Simulation summary

Crystal	Symmetry	Case	Functional	Remark	Calculated band gap [eV]	lab value
cubic Na3PSe4	I-43m	-	HSE	-	2.0	-
rhombohedral Gd16Bi15PO48	R3, rhombohedral	-	HSE	-	3.6	-
Bi2In2Te5	P-3m1	-	HSE	-	0.0	-
monoclinic AgRhS2	P2_1/m, monoclinic	-	r2SCANh	-	1.6	-
monoclinic ScV3O9	C2/c, monoclinic	-	HSE	-	4.1	-
Cu2ZnSiTe2Se2	C2	-	HSE06+D3	-	1.6	-
triclinic MgMo3S4	P-1, triclinic	-	HSE	-	1.9	-
orthorhombic MgAlO(PO4)	Pnnm, orthorhombic	-	HSE	-	6.1	-
orthorhombic Dy3Au4Zn2	Amm2, orthorhombic	-	r2SCAN+rVV10	4f levels left out	0.0	-
triclinic Ag8Cd4Si4Te7Se8S	P1, triclinic	-	DD-r2SCANH with spin-orbit coupling	-	1.3	-
orthorhombic BiInSe	Pnma, orthorhombic	-	r2SCAN+rVV10	-	0.8	-
tetragonal NiAuIn4	P4/mmm, tetragonal	-	r²SCAN	-	0.0	-
KAgZrS3	P21/m	-	DD-r2SCANH with spin-orbit coupling	-	2.0	-
orthorhombic GaTeI	Pnnm, orthorhombic	-	r2SCAN+rVV10	-	1.9	-
monoclinic Zn3In2F8	C2/m, monoclinic	-	r2SCAN+rVV10	-	2.9	-
rhombohedral Mg2CdWO6	R3, rhombohedral	-	HSE	-	4.2	-
monoclinic NiFeS4	P2_1/c, monoclinic	-	HSE	-	2.0	-
Ca4Al6CrO16	I-4	-	HSE	-	4.3	-
trigonal K7LiCa8Bi8Cl48	P-3, trigonal	nonmagnetic calculation	HSEsol	-	5.1	-
monoclinic AgIn(SeO4)2	C2/m, monoclinic	-	DD-r2SCANH with spin-orbit coupling	-	4.6	-
chalcopyrite AgAlTe2	-	-	r2SCANh	-	2.2	band gap 2.27 eV
Ba2YGaTe5	Cmc21	-	HSE	-	1.1	band gap 1.08 eV (powder, diffuse reflectance)
monoclinic KNa3WO5	C2/m, monoclinic	-	HSE	-	5.4	-
monoclinic Ba2Sn3O8	C2/m, monoclinic	-	DD-r2SCANH with spin-orbit coupling	-	5.3	-
tetragonal KPN2	I-42d, tetragonal	-	r2SCAN+rVV10	-	4.4	-
monoclinic Cs16AgCu15Se16	C2/m, monoclinic	-	HSEsol	-	2.4	-
pseudocubic Si3P4	P-43m, cubic	-	HSE	-	1.0	-
monoclinic Zr6N5	C2/m, monoclinic	-	GGA-PBEsol	-	0.0	-
cubic CeB12	Fm-3m, cubic	-	r²SCAN	-	0.0	-
trigonal Ba2CaO3	P-3m1, trigonal	start: r²SCAN	GW (G0W0 from r2SCAN)	-	4.3	-
triclinic Zn8SnSi7Sb4As12	P1, triclinic	-	r2SCANh	-	1.4	-
rhombohedral MgCN2	R-3m, rhombohedral	-	r²SCAN	-	4.3	-